Task: estimate the r²SCAN+rVV10 result for RuW2Te4 (P1).
Answer: shear modulus 26.5 GPa, Young's modulus 67.0 GPa, Poisson ratio 0.27, density 9.18 g/cm³, hydrostatic bulk modulus 47.4 GPa and universal anisotropy index 2.3

Q: What does r²SCAN+rVV10 give for BiSe<sub>2</sub> (C2/m)?
A: The shear modulus is 9.7 GPa, the Young's modulus is 25.9 GPa, the Poisson ratio is 0.34, the density is 6.91 g/cm³, the hydrostatic bulk modulus is 24.5 GPa and the universal anisotropy index is 15.

Q: What does DFT-r2SCAN give for CaPdZnSi<sub>2</sub> (I-4m2)?
A: The shear modulus is 54.0 GPa, the Young's modulus is 137 GPa, the Poisson ratio is 0.27, the density is 5.14 g/cm³, the hydrostatic bulk modulus is 99.5 GPa and the universal anisotropy index is 0.19.

Task: estimate the DFT-r2SCAN result for Sc<sub>2</sub>ZrN<sub>3</sub> (Immm).
Answer: shear modulus 176 GPa, Young's modulus 421 GPa, Poisson ratio 0.20, density 5.33 g/cm³, hydrostatic bulk modulus 231 GPa and universal anisotropy index 0.00

Task: estimate the DFT-r2SCAN result for Y<sub>6</sub>As<sub>2</sub>PS<sub>3</sub> (C2/m).
Answer: shear modulus 59.9 GPa, Young's modulus 147 GPa, Poisson ratio 0.23, density 4.95 g/cm³, hydrostatic bulk modulus 89.2 GPa and universal anisotropy index 0.64

Q: What does DFT-r2SCAN give for Zr9Mo4B (P63/mmc)?
A: The shear modulus is 47.6 GPa, the Young's modulus is 128 GPa, the Poisson ratio is 0.34, the density is 7.30 g/cm³, the hydrostatic bulk modulus is 136 GPa and the universal anisotropy index is 0.09.

Q: What does DFT-r2SCAN give for MgCu<sub>2</sub> Laves phase?
A: The shear modulus is 32.7 GPa, the Young's modulus is 88.9 GPa, the Poisson ratio is 0.36, the density is 5.97 g/cm³, the hydrostatic bulk modulus is 104 GPa and the universal anisotropy index is 1.0.
In experiments on MgCu2 (Fd-3m), the shear modulus is 36 GPa (Voigt average from measured stiffnesses), the density is 5.7924 g/cm³ (single crystal, 200 K) and the bulk modulus is 88 GPa.

Task: estimate the DFT-r2SCAN result for Sc<sub>2</sub>Rh<sub>2</sub>In (Immm).
Answer: shear modulus 33.6 GPa, Young's modulus 92.4 GPa, Poisson ratio 0.38, density 7.32 g/cm³, hydrostatic bulk modulus 122 GPa and universal anisotropy index 1.2

Task: estimate the DFT-r2SCAN result for HfV<sub>2</sub> (I4<sub>1</sub>22).
Answer: shear modulus 34.9 GPa, Young's modulus 95.3 GPa, Poisson ratio 0.36, density 9.26 g/cm³, hydrostatic bulk modulus 115 GPa and universal anisotropy index 0.38
Experimentally, HfV2 (Fd-3m) has a Poisson's ratio of 0.37 (300 K, ultrasonic) and a bulk modulus of 117 GPa (sound velocity). Experimentally, HfV2 (Laves C15, Fd-3m) has a density of 9.3 g/cm³.

Q: What does DFT-r2SCAN give for Ti<sub>5</sub>Si<sub>4</sub> (P4<sub>1</sub>2<sub>1</sub>2)?
A: The shear modulus is 102 GPa, the Young's modulus is 250 GPa, the Poisson ratio is 0.22, the density is 4.30 g/cm³, the hydrostatic bulk modulus is 151 GPa and the universal anisotropy index is 0.06.
In experiments on it, the Young's modulus is 241 GPa (polycrystal, nanoindentation at 50 mN) and the density is 4.25 g/cm³ (tetragonal).

Q: What does DFT-r2SCAN give for YIr<sub>6</sub>Ge<sub>4</sub> (P-6m2)?
A: The shear modulus is 93.6 GPa, the Young's modulus is 248 GPa, the Poisson ratio is 0.32, the density is 14.8 g/cm³, the hydrostatic bulk modulus is 234 GPa and the universal anisotropy index is 0.00.

Task: estimate the DFT-r2SCAN result for Nb<sub>2</sub>CrFe<sub>3</sub> (P6<sub>3</sub>/mmc).
Answer: shear modulus 85.9 GPa, Young's modulus 221 GPa, Poisson ratio 0.29, density 8.21 g/cm³, hydrostatic bulk modulus 173 GPa and universal anisotropy index 0.18

Q: What does DFT-r2SCAN give for Ba<sub>3</sub>CaRhO<sub>6</sub> (R-3c)?
A: The shear modulus is 50.9 GPa, the Young's modulus is 131 GPa, the Poisson ratio is 0.29, the density is 6.10 g/cm³, the hydrostatic bulk modulus is 103 GPa and the universal anisotropy index is 0.14.

Task: estimate the DFT-r2SCAN result for TiTaWIr (F-43m).
Answer: shear modulus 124 GPa, Young's modulus 320 GPa, Poisson ratio 0.29, density 15.9 g/cm³, hydrostatic bulk modulus 255 GPa and universal anisotropy index 0.18

Q: What does DFT-r2SCAN give for Y<sub>3</sub>Mg<sub>3</sub>RhCuAg (P-6)?
A: The shear modulus is 20.6 GPa, the Young's modulus is 55.9 GPa, the Poisson ratio is 0.36, the density is 5.18 g/cm³, the hydrostatic bulk modulus is 64.9 GPa and the universal anisotropy index is 0.87.

Q: What does DFT-r2SCAN give for SrAgZnSi<sub>2</sub> (I-4m2)?
A: The shear modulus is 51.6 GPa, the Young's modulus is 126 GPa, the Poisson ratio is 0.22, the density is 5.38 g/cm³, the hydrostatic bulk modulus is 75.5 GPa and the universal anisotropy index is 0.15.